compound & space group & case & functional & remark & result & measured \\
\hline
BaMg2Ge2 & I4/mmm & Pb substituting for Mg, 1 in 10 & PET-OMat-S (machine-learned potential) & - & substitution energy E$_{sub}$ 0.94 eV & - \\
Ni$_{5}$PdFe$_{4}$Mn$_{2}$ & P2/m & cobalt atom occupying a manganese lattice site, 1 out of 4 & PBEsol & - & DOS within ~0.4 eV of E$_{F}$ 0.993 states/eV per atom; spin polarization P close to the Fermi level -7.96 %; total magnetic moment per cell 37.64 Bohr magnetons; largest single-site spin moment (m$_{max}$) 2.971 Bohr magnetons & - \\
Cu3Au-type Cu$_{3}$Pd & - & gold atom occupying a palladium lattice site, 1 out of 8 & r2SCAN+SOC & - & DOS within ~0.4 eV of E$_{F}$ 0.311 states/eV per atom & - \\
GaIr$_{2}$Ti & P4/mmm & neutral gallium-on-titanium antisite, 32 atoms/cell & PBEsol & - & DOS within ~0.4 eV of E$_{F}$ 0.394 states/eV per atom & - \\
ZnScMg$_{2}$ & P4mm & - & PBEsol & - & bulk modulus K 51 GPa & - \\
Zn$_{2}$Au$_{2}$La & I4/mmm & magnesium atom occupying a zinc lattice site, 1 out of 10 & r2SCAN-L & - & DOS within ~0.4 eV of E$_{F}$ 0.567 states/eV per atom & - \\
Nb$_{3}$Ba$_{4}$O$_{10}$ & I4/mmm & neutral missing barium atom (12-fold site), 34-atom supercell, referenced to the pure elements & MACE-MPA-0 (machine-learned potential) & - & defect formation enthalpy ΔH$_{f}$ 2.39 eV & - \\
Cu$_{4}$MgCa$_{2}$ & I4/mcm & - & mBEEF & doubtful: it includes the strain energy of another functional's geometry & heat of formation -0.09 eV per atom & - \\
TiRb$_{2}$Cl$_{4}$Br$_{2}$ & I4/mmm & (100)-oriented surface, film 3.6 angstroms in thickness & r2SCAN+D3(BJ)-ATM & - & E$_{surf}$ 0.19 J m⁻² & - \\
ordered CdS$_{0.2}$Se$_{0.2}$Te$_{0.6}$ & Cm & - & PET-OMat-S (machine-learned potential) & - & lowest optical-branch frequency at the BZ center (negative for an imaginary mode) 29.87 cm-1 & - \\
L12 Pt$_{3}$Tm & - & - & LDA (VWN) & - & calculated band gap 0.00 eV & - \\
Ni$_{3}$Pd & P4/mmm & - & PBEsol+DMFT & - & largest long-lived d-shell local moment in the paramagnetic state 0.429 Bohr magnetons; largest instantaneous d-electron local moment 1.049 Bohr magnetons; effective mass enhancement 2.523 & - \\
Zn$_{3}$ScMg & P2$_{1}$/m & neutral missing zinc atom (3-fold site), 40-atom supercell, referenced to the pure elements & r2SCAN & - & defect formation enthalpy ΔH$_{f}$ 1.70 eV & - \\
Pd$_{2}$Pt$_{6}$B & Fm-3m & zinc atom occupying a platinum lattice site, 1 out of 24 & HSE06 & - & DOS within ~0.4 eV of E$_{F}$ 0.824 states/eV per atom & - \\
SnPSe$_{3}$ & P2$_{1}$/c & silicon atom occupying a tin lattice site, 1 out of 8 & LDA & - & substitution energy E$_{sub}$ 1.20 eV & - \\
Sc2AsSb & C2/m & - & HSE06 & - & DOS within ~0.4 eV of E$_{F}$ 0.127 states/eV per atom & - \\
InRu$_{2}$Ta & P4/mmm & - & r2SCAN & - & a 3.182 Å; c lattice constant 6.354 Å; mass density 12.85 g cm⁻³; ⟨d$_{NN}$⟩ 2.725 Å; shortest interatomic distance 2.695 Å & - \\
Rh$_{8}$ZrSb$_{2}$ & Immm & (001)-oriented surface, film 6.1 angstroms in thickness & PBEsol & - & electron work function 4.82 eV & - \\
NiFeCaAs$_{2}$ & I-4m2 & (100)-oriented surface, film 4.0 angstroms in thickness & WC & not the ground state & electron work function 4.45 eV & - \\
Co$_{6}$TiP$_{4}$ & P-6m2 & carbon atom occupying a phosphorus lattice site (6-fold site), 1 out of 12 & vdW-DF2 & - & DOS within ~0.4 eV of E$_{F}$ 0.790 states/eV per atom & - \\
ordered HgS$_{0.6}$Se$_{0.4}$ & C2 & (100)-oriented surface, film 18.9 angstroms in thickness & WC & doubtful: it includes the strain energy of another functional's geometry & E$_{surf}$ 0.40 J m⁻² & - \\
BiGaCsH & P3m1 & (11-20)-oriented surface, film 6.8 angstroms in thickness & LDA & - & calculated band gap 1.02 eV & - \\
MnLa$_{2}$BaS$_{5}$ & I4/mcm & lutetium atom occupying a lanthanum lattice site, 1 out of 8 & PBEsol+DMFT & not the ground state & largest long-lived d-shell local moment in the paramagnetic state 4.570 Bohr magnetons; largest instantaneous d-electron local moment 4.618 Bohr magnetons & - \\
K$_{2}$TiF$_{5}$(100) & Immm, no. 71 & 4.0 Å film & r2SCAN & - & ionization potential 1.87 eV & - \\
W$_{3}$TaS$_{2}$Se$_{6}$ & P3m1 & bismuth atom occupying a sulfur lattice site (site 2 of 2), 1 out of 6 & rMS-RPBEl & - & DOS within ~0.4 eV of E$_{F}$ 0.328 states/eV per atom & - \\
La2Pd3AuP4 & C222 & Se substituting for P (site 2 of 3), 1 in 12 & r2SCAN & - & DOS within ~0.4 eV of E$_{F}$ 0.364 states/eV per atom & - \\
Ni$_{5}$Fe & Cmmm & (010)-oriented surface, film 10.4 angstroms in thickness & r2SCAN & - & net magnetic moment μ 1.09 μ_B/atom & - \\
ordered In$_{0.25}$Ga$_{0.75}$Se$_{0.75}$S$_{0.25}$ & - & neutral gallium-on-indium antisite in a sheet, 32 atoms/cell & PBEsol & - & ionization potential 5.94 eV & - \\
TlCuHfSe3 & Cmcm & - & r2SCAN & - & a 3.849 Å; lattice constant b 14.70 Å; c lattice constant 10.14 Å & a = 3.831, b = 14.409, c = 10.124 Å (single crystal, single-crystal X-ray diffraction, on the paper's own axes) \\
Hf2SnGeO8 & P2/m & neutral H interstitial, 24-atom cell, from the pure elements & r2SCAN & - & defect formation enthalpy ΔH$_{f}$ 1.26 eV & - \\
VInBaF$_{6}$ & P3m1 & neutral interstitial barium, 27-atom supercell, referenced to the pure elements & r2SCAN+D3(BJ)-ATM & - & defect formation enthalpy ΔH$_{f}$ -1.70 eV & - \\
Ga$_{5}$Rh$_{6}$Sc & Cmmm & (010)-oriented surface, film 12.8 angstroms in thickness & HISS & - & DOS within ~0.2 eV of E$_{F}$ 0.268 states/eV per atom & - \\